Calculated properties

The (110) surface of AgCd2GaS4 in Pmn21 was studied in r2SCAN+rVV10, where its CBM depth below vacuum (semi-local functional) equals 4.53 eV and its E_vac − E_VBM (semilocal DFT) equals 6.10 eV. Ga₂GeO₅ in #58 (temperature: 1000, phases: crystal) was studied in r2SCAN+rVV10, where its AIMD crystal volume at 1000 K equals 12.48 A^3/atom. Measurements on Ba2GeO4 (orthorhombic, Pnma) find a density of 5.71 g/cm³. Ba₂GeO₄ in #33 was studied in r²SCAN, where its mass density equals 5.72 g/cm3, its formation energy ΔEcp relative to the most competing phases equals -63 meV per atom and its cohesive energy Ec equals 5.48 eV per atom. Within r²SCAN, Zn₂GeTe₄ in #121 is found to have a net spin moment of 0.00 μ_B/atom. Na₂Mo₃Te₃O₁₆ in #5 was studied in r²SCAN, where its mass density equals 4.78 g/cm3, its formation energy ΔEcp relative to the most competing phases equals 8 meV per atom and its cohesive energy Ec equals 4.72 eV per atom. As measured, CaMoO4 (I41/a) has a static permittivity of 10.79 (scheelite, tetragonal, ceramic, microwave dielectric measurement). scheelite-type CaMoO₄ was studied in r²SCAN, where its εs equals 10.9. LaMg₁₁Zn in #12 was studied in r²SCAN, where its net spin moment equals 0.00 μ_B/atom. Ga4GeSb2Te in I-42m was studied in HSE06, where its computed band gap Eg equals 0.90 eV. Experimentally, Zr3N4 (I-43d) has a band gap of 1.6 eV (cubic Th3P4 type, direct; spectroscopy combined with theory, soft X-ray spectroscopy), a band gap of 1.6 eV (cubic (c-Zr3N4)) and a density of 7.15 g/cm³ (cubic (c-Zr3N4)). c-Zr3N4 in I-43d was studied in HSE06, where its computed lowest direct bandgap equals 1.56 eV, its computed band gap including spin-orbit coupling equals 1.52 eV, its mass density equals 7.16 g/cm3 and its formation energy ΔEcp relative to the most competing phases equals 58 meV per atom. YTa₇O₁₉ in #188 was studied in r²SCAN, where its εs equals 38.6. CaMgGe in P4/nmm was studied in r²SCAN, where its computed band gap Eg equals 0.36 eV. Within r²SCAN, the (01-11) surface of Lu2O2Se in P-3m1 is found to have a γ_surf of 0.74 J m-2. In experiments on WO3 (phase not stated), the band gap is 2.7 eV (indirect, approximate). Within DD-r2SCANH with spin-orbit coupling, alpha-WO₃ in #129 is found to have a computed band gap Eg of 2.09 eV. Within r²SCAN, Cd₂ZnTe₃ in #9 is found to have a compression modulus of 43 GPa. Mn₃Fe₉Rh(013) in #1 was studied in r²SCAN, where its γ_surf equals 2.25 J m-2. A neutral Sn vacancy in Nd3Pd5Sn5 in C2/m was studied in r²SCAN (remark: 4f moments left out), where its total magnetic moment change ΔM upon vacancy formation equals 0.00 μB. Ta2V3Ge in P63/mmc was studied in r²SCAN, where its cell volume per atom equals 14.9 A^3/atom. Within r²SCAN, Mg₃ZnSe₄(211) in #215 is found to have a γ_surf of 0.71 J m-2. Mn₂CoAl₂B₂(150) in #65 was studied in r²SCAN, where its workfunction equals 5.09 eV. Within r²SCAN, NbRh3 in Pm-3m is found to have a compression modulus of 274 GPa. GaSiO₃ in #162 was studied in r²SCAN, where its compression modulus equals 159 GPa. Within r²SCAN, Sr₂NiNbO₆ in #87 is found to have an E_form of -2.68 eV per atom. Within r2SCAN+rVV10, Y₇ScO₁₂ in #15 is found to have a computed band gap Eg of 4.47 eV. CaPtF₆ in #148 was studied in r2SCAN+rVV10, where its net spin moment equals 0.00 μ_B/atom. LuTiSb in #139 was studied in r²SCAN, where its compression modulus equals 82 GPa. As measured, TeO2 (P212121) has a volume of 15.23 Å³/atom (diffraction). Within HSEsol, TeO2 in P212121 is found to have a cell volume per atom of 15.3 A^3/atom. Experimentally, CaTi2O4 (Cmcm) has a volume of 10.87 Å³/atom (diffraction). Within r²SCAN, CaTi₂O₄ in #63 is found to have a cell volume per atom of 10.7 A^3/atom. Within r²SCAN, Na₂HoMoO₄(AsO₄) in #73 is found to have an E_form of -2.40 eV per atom. Within r2SCAN+rVV10, TaNi₂Te₂ in #62 is found to have a computed band gap Eg of 0.00 eV. YSc₃O₆ in #11 (temperature: 300, carriers: electrons, doping: 19) was studied in r²SCAN, where its electron mobility μe at room temperature along the second-highest-mobility axis (AMSET) equals 42 cm²/(V s), its fraction of electron scattering due to polar phonons in the pure crystal at room temperature equals 96 %, its 1/τ_POP (electrons, pure crystal, 300 K) equals 34.9 per ps, its μe (n = 10¹⁹ cm⁻³, 300 K, AMSET) equals 43 cm²/(V s), its electrical conductivity at an electron concentration of 10¹⁹ cm⁻³ and 300 K (AMSET) equals 69 S/cm and its AMSET power factor at room temperature and optimal electron doping along the most favourable axis equals 9.0 μW/(cm K²). Within r²SCAN, UNi4Pt in F-43m is found to have a net spin moment of 0.03 μ_B/atom. Within r2SCANh, MnSc₇V₈O₃₂ in #1 (remark: the magnetic order is undecided) is found to have a maximum magnetic moment on an individual atom of 3.36 μB and a saturation magnetization of 0.09 T.